DFT results

Compound; Space group; System; experiment; Method; Remark; Calculated minimum direct band gap [eV]
Mg3CdHg2Se6; C2/m; -; -; HSE06; -; 2.198
orthorhombic ordered AlTa₀.₅Nb₀.₅O₄; Immm; -; -; HISS+SOC; -; 4.093
tetragonal Al₄NP₂Sb; P-4m2; -; -; HSE06; -; 0.799
tetragonal Ba₂ScO₃F; P4/nmm; -; -; r2SCAN+D3(BJ); -; 4.183
trigonal LaAgCdAs₂; P3m1; -; -; HSEsol; -; 0.976
tetragonal Al₂CO; P-4m2; under biaxial strain of +2% in the (001) plane; -; HSE06; -; 2.589
SnZnS2; R3m; at 1 GPa; -; rVV10; -; 1.060
trigonal AlBNP; P3m1; P = 20 GPa; -; r2SCAN-L; -; 1.983
alpha-PbO; P4/nmm; -; smallest direct gap 2.84 eV (300 K, optical absorption); CAM-B3LYP; -; 5.908
trigonal ordered Cd₀.₅Zn₀.₅Se₀.₂₅Te₀.₇₅; P3m1; -; -; sX-LDA; -; 0.824
monoclinic H₄SnN₂F₂; C2/m; -; -; rVV10; -; 2.811
tetragonal K₂MgSiS₄; I-42m; -; -; DD-PBE0; -; 5.754
r-BN; R3m; uniaxially strained by +3% along [11-20], zero transverse strain; BN (hexagonal (layered), P63/mmc): smallest direct gap 6.42 eV (film, 300 K, photocurrent excitation spectroscopy); GFN1-xTB (tight binding); -; 3.927
monoclinic Nb₂O₅; C2/m; -; Nb2O5 (orthorhombic T-phase, Pbam): band gap 3.42 eV (powder, UV-vis spectroscopy); HISS; -; 4.907
tetragonal OCl₂; I4₁/amd; -; -; GW (G0W0@r2SCAN); -; 3.909
4H-ZnS; P63mc; +2% uniaxial strain along [11-20]; unstrained ZnS (4H, P63mc): band gap 3.85 eV; HSE12; -; 3.712
orthorhombic SnS; Pnma; uniaxial strain ∥ [001]: +2.4%; unstrained SnS (orthorhombic puckered-layer (Pmcn), Pnma): smallest direct gap 1.28 eV (300 K, polarized reflection/transmission); r2SCAN; doubtful: it relaxed to a cell whose proportions differ from the given one's by over 8%; 1.516
monoclinic ZnCu₂SnTe₃Se; Cm; -; -; HSEsol; doubtful; 0.566
monoclinic ordered Ba₀.₅Sr₀.₂₅Ca₀.₂₅S; P2/m; -; -; r2SCAN; -; 2.582
27R-SiC; R3m; -2% uniaxial strain along [0001]; unstrained SiC (3C, F-43m): smallest direct gap 6.0 eV (298 K); EV93; -; 3.340
orthorhombic ordered Mg₀.₅Zn₀.₅O; Cmmm; P = 3 GPa; Mg0.5Zn0.5O (alloy, P63mc): band gap 4.5 eV (film); DSH; -; 5.347
rhombohedral Nb₂Os₃Sn₂; R3m; -; -; evGW0@r2SCAN; -; 0.869
orthorhombic ordered GaAs₀.₅Sb₀.₅; Pmn2₁; -; GaAs0.5Sb0.5 (alloy, F-43m): band gap 0.81 eV; r2SCAN; -; 0.342
orthorhombic GaAl₂P₃; Imm2; biaxially strained by +3% in the (001) plane, cell otherwise fixed; -; PBEsol+D3(BJ); -; 1.871
trigonal CaH₂CdO₂Cl₂; P3m1; -; -; BEEF-vdW; -; 3.231
rhombohedral Na₂SiTeO₆; R3; -; -; PBEsol; -; 3.389
HgZn2Se3; C2; -; -; PBEsol; -; 0.947
rhombohedral MgZrF₆; R-3; -; -; HSE06; -; 9.217
LiI2; P-1; -; -; r2SCAN50; -; 4.404
Ba2NF; R-3m; +0.8% biaxial strain in the (0001) plane; -; HSE06; -; 1.855
CaMg2Sb2; P-3m1; +1% biaxial strain in the (0001) plane; -; HSE06@PBE; -; 1.770
cubic ZrRuFeGe; F-43m; -; -; r2SCAN; -; 0.418